## Ba3Zn2NiO6 [C2]
r2SCAN meta-GGA results
enthalpy of formation: -2.1 eV/atom

## MgZr3N [Pmmm], S atom occupying a N lattice site, site fraction 1/6
r2SCAN meta-GGA results
average DOS within approximately ±0.4 eV of the Fermi level: 0.609 states/eV per atom

## Ti3Cu4 [I4/mmm], W substituting for Ti (10-fold site), 1 in 15
DFT (PBEsol) results
remark: doubtful
net spin magnetisation per cell: 0.000 Bohr magnetons

## Pt3Cu2Al10 [C2/m], neutral antisite Al on the Pt sublattice (site 1 of 2), supercell of 45 atoms
r2SCAN meta-GGA results
average DOS within approximately ±0.4 eV of the Fermi level: 0.319 states/eV per atom

## Sn6SiGe3 [Imm2]
DFT (PBEsol) results
average DOS within approximately ±0.4 eV of the Fermi level: 0.138 states/eV per atom
G_Hill: 25.84 GPa
polycrystalline Young's modulus (Hill): 66.21 GPa
max. Γ phonon freq. (computed cell): 321.2 cm⁻¹
ΔE_mix vs. Imma Sn3Si2 and Imma Sn3Ge2: 2.757 meV per atom
polycrystalline Poisson's ratio ν (Hill average): 0.281

## SrCaAuN [P21/m], Ba substituting for Ca, 1 in 8
HSE06 hybrid DFT results
theoretical ε(lowest unoccupied) − ε(highest occupied): 0.000 eV

## Ge2Si3C3 [Pm], neutral vacancy on the Ge sublattice (site 1 of 2), 32-site supercell, all Δμ = 0 relative to the elemental phases
rev-vdW-DF2 results
remark: doubtful: it includes the strain energy of another functional's geometry
ΔEf: -0.5 eV

## MgZn4O5 [R3m]
HSE06 hybrid DFT results
theoretical widest band gap in the vicinity of the Fermi level: 2.677 eV
theoretical ε(lowest unoccupied) − ε(highest occupied): 2.677 eV
lab value: Mg0.2Zn0.8O (wurtzite, P63mc): band gap 3.58 eV (film, 300 K, UV-Vis transmittance and reflectance)

## ScGaAlInN4 [Pm], Mg substituting for Sc, 1 in 4
r2SCAN meta-GGA results
net spin magnetisation per cell: 1 Bohr magnetons
largest single-site spin moment (m_max): 0.171 Bohr magnetons

## Ni8PtSi3 [P1], closely spaced impurity pair
PET-OMAD-S (machine-learned potential) results
remark: doubtful: the cells may differ in a second way, such as a distortion that only some of them made, so their differences needn't come from the stated change
pairwise interaction energy ΔE_int (positive = repulsive): 0.033 eV

## Hf5CN4 [I4/mmm], (110) surface, 9.0 Å film
PET-OMAD-S (machine-learned potential) results
surface energy σ: 1.5 J/m2

## Y4CuIn [P21/m], (110) surface, 8.3 Å film
HISS results
remark: doubtful: it includes the strain energy of another functional's geometry
surface energy σ: 1.1 J/m2